formula  space group  system  observed  method  remark  result
ordered Ba0.5Sr2.5SnTe4  #38  -  -  PBEsol  -  volume per atom 36.0 Å^3/atom
GaAl6N3P4  #160  point defect V_Al^× (site 5 of 6), 42-atom cell, from the pure elements  -  SCAN+rVV10  doubtful: it includes the strain energy of another functional's geometry  formation energy 3.61 eV
Ca2Ir2GaSi  #99  -  -  rev-vdW-DF2  -  DOS near E_F (about ±0.4 eV) 0.422 states/eV per atom
ordered LaSe0.5S1.5  #7  -  -  PBEsol  -  ΔH_mix relative to LaSe2 (P21/c) and LaS2 (P21/c) -5.706 meV atom⁻¹
Zr3Ti3CoSeS  P-6  -  -  WC  -  DOS near E_F (about ±0.4 eV) 0.848 states/eV per atom
Rh3CuZn2 (010)  #65  12.6 Å film  -  r2SCAN  -  E_surf 1.86 J m⁻²
Cs2LiAgBr4  #99  -  -  vdW-DF-cx  doubtful: it includes the strain energy of another functional's geometry  ΔE_f -1.71 eV per atom
Pb2SeO4F2  C2/c  -  -  PBEsol  -  ΔE_f -1.44 eV per atom
CuMoO4-III  P-1  Li substituting for Mo, 1 in 4  -  vdW-DF2  not the ground state; doubtful: the moment doesn't fit the electron count, so bands are partly filled on this k-mesh  net magnetic moment of the simulation cell (spin only) 1.808 Bohr magnetons; maximum local spin moment 0.758 Bohr magnetons
Ge4Bi3InTe10  Pm  neutral Ge vacancy (site 3 of 4), 36-atom cell  -  r²SCAN+rVV10  -  mean radial shift ⟨Δr⟩ of the defect's first neighbours (negative if inward) -0.056 angstrom; maximum atomic displacement in the host lattice 0.268 angstrom
CeOBiS2  #129  -  a = 4.019, c = 13.573 Å (single crystal, 293 K, single-crystal X-ray diffraction)  PBEsol  -  cell length a 3.957 angstrom; lattice parameter c 13.38 angstrom; D_calc 6.803 g cm⁻³; nearest-neighbor distance averaged over all atoms 2.532 angstrom; shortest interatomic distance d_min 2.331 angstrom
LaIrAl  -  thin (010)-oriented layer, about 8 Å thick (on the ordered crystal's own axes), with Ga for the outermost Al  -  PBEsol  -  DOS near E_F (about ±0.2 eV) 0.730 states/eV per atom
ZrNbSi2As2  P4mm  W substituting for Zr, 1 in 4  -  r²SCAN-L  doubtful: it includes the strain energy of another functional's geometry  substitution energy E_sub 1.96 eV
Fr4TeO5  #79  point defect Ta_Te, 1 in 4  -  PBEsol  doubtful: the cell's symmetry or starting geometry may have kept it from a lower structure  maximum local spin moment 0.234 Bohr magnetons
bridgmanite (MgSiO3)  #62  point defect C_O (4-fold site), 1 in 24  -  LDA  -  computed electronic gap between occupied and empty levels 0.811 eV
Fe2Rh6B  Fm-3m  -  -  PBEsol  without LO-TO splitting  highest-frequency Γ mode without LO–TO splitting 678 cm-1
Bi3Sb3Se2Te7  #8  point defect P_Se (next to 1 Bi and 2 Sb), 1 in 6  -  HSE06+D3(BJ)  -  computed widest band gap in the vicinity of the Fermi level 0.461 eV; computed electronic gap between occupied and empty levels 0.000 eV
Zr4Ir3Co  #6  -  -  PBEsol+DMFT  -  largest lasting magnetic moment of any d shell in the paramagnetic regime 0.153 Bohr magnetons; largest instantaneous d-shell moment m_inst 1.437 Bohr magnetons; quasi-particle mass in units of the bare band mass 1.080
TiTa4Mo5 (110)  #123  9.0 Å film  -  HSE06  -  DOS near E_F (about ±0.2 eV) 0.667 states/eV per atom
BaAg2SiS2Te2  C2  (100) surface, 7.1 Å film  -  r2SCAN  -  nearest-neighbor distance averaged over all atoms 2.486 angstrom; film thickness (nucleus to nucleus) 7.142 angstrom; shortest interatomic distance d_min 2.112 angstrom
Ti6Ta2Mo  #147  -  -  PET-OMat-S (machine-learned potential)  -  B_0 129 GPa
Ta2NbWC2  P3m1  (11-20) surface, 9.3 Å film  -  HSE06  -  DOS near E_F (about ±0.2 eV) 0.425 states/eV per atom
Tl2CdGeS4  I-42m  -  -  r2SCAN  -  volume per atom 25.2 Å^3/atom
SrY2S3  #164  -  -  SevenNet-l3i5 (machine-learned potential)  -  frequency of the lowest Γ-point optical mode (negative values denote imaginary frequencies) 91.65 cm-1